Calculated properties

crystal; space group; case; method; result; experiment
ordered IrGe0.5Si0.5; Fm-3m; -; r2SCAN+D3(BJ); "electronic DOS in a window of about ±0.2 eV centered on the Fermi energy 0.490 states/eV per atom; average Fermi velocity 6.135 10⁵ m/s; spin polarization ratio near the Fermi energy -11.68 %; maximum spin magnetic moment on a single atom 0.535 μB"; -
AgSn3; I4/mmm; -; AM05; "electronic DOS in a window of about ±0.2 eV centered on the Fermi energy 0.459 states/eV per atom; average Fermi velocity 10.23 10⁵ m/s"; -
CoAl; Pm-3m; on the lattice of IrAl; PBEsol; "electronic DOS in a window of about ±0.2 eV centered on the Fermi energy 0.724 states/eV per atom; average Fermi velocity 2.520 10⁵ m/s; maximum spin magnetic moment on a single atom 0.002 μB"; -
AlCu; R-3m; -; r²SCAN; "electronic DOS in a window of about ±0.2 eV centered on the Fermi energy 0.295 states/eV per atom; average Fermi velocity 9.574 10⁵ m/s; orientationally averaged unscreened plasma frequency 8.170 eV; basal-plane Drude plasma energy ħω_p 8.562 eV; Drude plasma energy ħω_p along the c axis 7.324 eV; direction-averaged ρλ 7.981 10⁻¹⁶ Ω m²"; -
TiTaCu2; Fm-3m; -; r2SCAN+SOC; "electronic DOS in a window of about ±0.2 eV centered on the Fermi energy 1.135 states/eV per atom; average Fermi velocity 2.044 10⁵ m/s"; -
Pt2Si; I4/mmm; -; PBEsol; "electronic DOS in a window of about ±0.2 eV centered on the Fermi energy 0.249 states/eV per atom; average Fermi velocity 10.55 10⁵ m/s; orientationally averaged unscreened plasma frequency 7.220 eV; basal-plane Drude plasma energy ħω_p 6.024 eV; Drude plasma energy ħω_p along the c axis 9.154 eV; direction-averaged ρλ 10.92 10⁻¹⁶ Ω m²"; -
TaP; P63/mmc; -; r2SCAN+SOC; electronic DOS in a window of about ±0.2 eV centered on the Fermi energy 0.585 states/eV per atom; -
rock salt NbC; Fm-3m; +2.4% uniaxial strain along [110], other dimensions held; PBEsol; "electronic DOS in a window of about ±0.2 eV centered on the Fermi energy 0.374 states/eV per atom; average Fermi velocity 7.923 10⁵ m/s; orientationally averaged unscreened plasma frequency 7.459 eV; direction-averaged ρλ 7.161 10⁻¹⁶ Ω m²; strain-induced change in total energy 11.44 meV atom⁻¹; longitudinal stress in uniaxial tension (+) or compression (−) 13.39 GPa"; -
RhPtCuAl3; P4mm; -; r²SCAN; electronic DOS in a window of about ±0.2 eV centered on the Fermi energy 0.338 states/eV per atom; -
ZrTaAl2; P4/mmm; -; r²SCAN; "electronic DOS in a window of about ±0.2 eV centered on the Fermi energy 0.523 states/eV per atom; polycrystalline shear modulus in the Voigt-Reuss-Hill approximation 70.42 GPa; Hill Young's modulus EH 180.1 GPa; stiffness matrix element C11 258.5 GPa; stiffness matrix element C12 59.10 GPa; stiffness matrix element C13 98.51 GPa"; -
Hg3Sb2; P-3m1; -; PBEsol+D3(BJ); electronic DOS in a window of about ±0.2 eV centered on the Fermi energy 0.442 states/eV per atom; -
TiRhAl2; P3m1; -; LDA; "electronic DOS in a window of about ±0.2 eV centered on the Fermi energy 0.939 states/eV per atom; average Fermi velocity 2.134 10⁵ m/s; orientationally averaged unscreened plasma frequency 3.777 eV; basal-plane Drude plasma energy ħω_p 4.023 eV; Drude plasma energy ħω_p along the c axis 3.230 eV; direction-averaged ρλ 9.822 10⁻¹⁶ Ω m²"; -
AuGa2; Fm-3m; on the lattice of AuAl2; r²SCAN; "electronic DOS in a window of about ±0.2 eV centered on the Fermi energy 0.275 states/eV per atom; average Fermi velocity 11.69 10⁵ m/s; orientationally averaged unscreened plasma frequency 7.808 eV; direction-averaged ρλ 11.04 10⁻¹⁶ Ω m²"; -
RuZr3N4; I4/mmm; on the lattice of HfZr3N4; PBE; electronic DOS in a window of about ±0.2 eV centered on the Fermi energy 0.459 states/eV per atom; -
tetra-auricupride (AuCu); -; +1.5% biaxial strain in the (001) plane; PBEsol+D3(BJ); "electronic DOS in a window of about ±0.2 eV centered on the Fermi energy 0.303 states/eV per atom; average Fermi velocity 11.27 10⁵ m/s; mean in-plane stress σ∥ (positive = tensile) 0.997 GPa"; -
Li; Im-3m; -1.6% biaxial strain in the (001) plane; r²SCAN; "electronic DOS in a window of about ±0.2 eV centered on the Fermi energy 0.441 states/eV per atom; average Fermi velocity 9.263 10⁵ m/s; orientationally averaged unscreened plasma frequency 6.951 eV; basal-plane Drude plasma energy ħω_p 6.965 eV; Drude plasma energy ħω_p along the c axis 6.924 eV; direction-averaged ρλ 9.681 10⁻¹⁶ Ω m²"; unstrained Li (Im-3m): plasma energy = 6.4 eV (by fitting optical data), plasma energy = 6.4 eV (Drude fit to optical data)
MoCu; P4/nmm; -; LAK; "electronic DOS in a window of about ±0.2 eV centered on the Fermi energy 0.507 states/eV per atom; average Fermi velocity 4.625 10⁵ m/s"; -
CdIn2; Fm-3m; -; LDA; "electronic DOS in a window of about ±0.2 eV centered on the Fermi energy 0.370 states/eV per atom; average Fermi velocity 13.35 10⁵ m/s; polycrystalline shear modulus in the Voigt-Reuss-Hill approximation 6.61 GPa; Hill Young's modulus EH 19.00 GPa; stiffness matrix element C11 57.24 GPa; stiffness matrix element C12 45.44 GPa"; -
δ-HfN; -; -; PBEsol; "electronic DOS in a window of about ±0.2 eV centered on the Fermi energy 0.301 states/eV per atom; average Fermi velocity 11.02 10⁵ m/s; orientationally averaged unscreened plasma frequency 9.339 eV; direction-averaged ρλ 6.446 10⁻¹⁶ Ω m²"; HfN (Fm-3m): plasma energy = 7.3 eV (film, 295 K, Drude-Lorentz fit to published optical spectra)
AuCu3-type YIn3; Pm-3m; +1% biaxial strain in the (001) plane; PBEsol; "electronic DOS in a window of about ±0.2 eV centered on the Fermi energy 0.445 states/eV per atom; average Fermi velocity 7.258 10⁵ m/s; orientationally averaged unscreened plasma frequency 6.343 eV; basal-plane Drude plasma energy ħω_p 6.205 eV; Drude plasma energy ħω_p along the c axis 6.611 eV; direction-averaged ρλ 11.24 10⁻¹⁶ Ω m²"; -
rock salt CdO; -; at 6 GPa; PBEsol; electronic DOS in a window of about ±0.2 eV centered on the Fermi energy 0.038 states/eV per atom; -
TiAgCuRu; P4mm; -; PBEsol; "electronic DOS in a window of about ±0.2 eV centered on the Fermi energy 0.329 states/eV per atom; average Fermi velocity 3.795 10⁵ m/s; polycrystalline shear modulus in the Voigt-Reuss-Hill approximation 62.75 GPa; Hill Young's modulus EH 167.7 GPa; stiffness matrix element C11 226.1 GPa; stiffness matrix element C12 175.4 GPa"; -
α-NiS; P63/mmc; -; r²SCAN; "electronic DOS in a window of about ±0.2 eV centered on the Fermi energy 0.626 states/eV per atom; polycrystalline shear modulus in the Voigt-Reuss-Hill approximation 16.28 GPa; Hill Young's modulus EH 47.09 GPa; stiffness matrix element C11 189.0 GPa; stiffness matrix element C12 150.1 GPa; stiffness matrix element C13 104.0 GPa"; -
face-centered cubic Ir; -; +1.8% shear strain between [001] and [110]; PBEsol; "electronic DOS in a window of about ±0.2 eV centered on the Fermi energy 0.895 states/eV per atom; average Fermi velocity 7.983 10⁵ m/s; orientationally averaged unscreened plasma frequency 10.78 eV; direction-averaged ρλ 3.655 10⁻¹⁶ Ω m²; strain-induced change in total energy 4.149 meV atom⁻¹; shear component of the stress tensor 5.277 GPa"; Ir (Fm-3m): product of resistivity and mean free path = 3.8 10⁻¹⁶ Ω m² (film, 295 K, by Fuchs' model, Fuchs-Sondheimer fit of resistivity against thickness)
Ru3Rh; P-6m2; -; r²SCAN; "electronic DOS in a window of about ±0.2 eV centered on the Fermi energy 0.817 states/eV per atom; average Fermi velocity 5.571 10⁵ m/s"; -
W5Nb3; R32; -; AM05; electronic DOS in a window of about ±0.2 eV centered on the Fermi energy 0.774 states/eV per atom; -
AuCu3-type YSn3; Pm-3m; -; r²SCAN; "electronic DOS in a window of about ±0.2 eV centered on the Fermi energy 0.521 states/eV per atom; average Fermi velocity 7.778 10⁵ m/s"; -
ordered Ta0.5Nb0.5C; P-6m2; -; r²SCAN; "electronic DOS in a window of about ±0.2 eV centered on the Fermi energy 0.421 states/eV per atom; average Fermi velocity 6.291 10⁵ m/s; orientationally averaged unscreened plasma frequency 6.348 eV; basal-plane Drude plasma energy ħω_p 5.595 eV; Drude plasma energy ħω_p along the c axis 7.634 eV; direction-averaged ρλ 9.030 10⁻¹⁶ Ω m²"; -
A15 Mo3Os; -; -; WC; electronic DOS in a window of about ±0.2 eV centered on the Fermi energy 1.032 states/eV per atom; -
HfZrTi2N4; Cmmm; -; r²SCAN; electronic DOS in a window of about ±0.2 eV centered on the Fermi energy 0.410 states/eV per atom; -
Hf; Fm-3m; -; PW91; "electronic DOS in a window of about ±0.2 eV centered on the Fermi energy 1.413 states/eV per atom; average Fermi velocity 4.842 10⁵ m/s"; -
BaSn; Cmcm; -; r²SCAN; "electronic DOS in a window of about ±0.2 eV centered on the Fermi energy 0.287 states/eV per atom; average Fermi velocity 3.542 10⁵ m/s; orientationally averaged unscreened plasma frequency 1.634 eV; direction-averaged ρλ 83.21 10⁻¹⁶ Ω m²"; -